C44: theory against experiment

huntite-type YAl3(BO3)4: calculated: rVV10 68.9 GPa; DFT (PBE) 66.5 GPa; r2SCAN meta-GGA 75.4 GPa; DFT-LDA 73.5 GPa; LAK 77.4 GPa; r²SCAN0 80.2 GPa; DFT (PBEsol) 69.3 GPa; revPBE 63.7 GPa | measured: 74.9 GPa (295 K, ultrasonic pulse-echo)
cubic ZrC: calculated: revPBE 151 GPa; MS2 161 GPa; PBE0 177 GPa; r2SCAN meta-GGA 165.6 GPa; SevenNet-l3i5 (machine-learned potential) 134.8 GPa; HSE06 hybrid DFT 175 GPa; HSE06+D3 179 GPa; DFT-LDA 159 GPa | measured: 160 GPa (rock salt (B1)); 159.3 GPa (single crystal, 298 K, carbon-deficient, ZrC0.89 to ZrC0.94); 159 GPa (rock salt, single crystal)
bcc W: calculated: HSE06 hybrid DFT 162.2 GPa; r2SCAN meta-GGA 151.5 GPa; PW91 137.2 GPa; DFT (PBE) 143.6 GPa; rSCAN 143.9 GPa; DFT-LDA 151.3 GPa; PBEsol+SOC 155.2 GPa; DFT (PBEsol) 151.4 GPa | measured: 151 GPa (bcc, single crystal, 298 K); 152 GPa (single crystal, 298 K); 151.4 GPa (cubic, single crystal, 293 K)
γ′-Ni3Ga: calculated: SevenNet-l3i5 (machine-learned potential) 95.93 GPa; MACE-MPA-0 (machine-learned potential) 110.2 GPa; DFT (PBE) 112.6 GPa; r²SCAN+rVV10 136.3 GPa; DFT (PBEsol) 128.5 GPa; r2SCAN meta-GGA 134 GPa; CHGNet 0.3.0 (machine-learned potential) 53.39 GPa | measured: 107.5 GPa (rectangular parallelepiped resonance)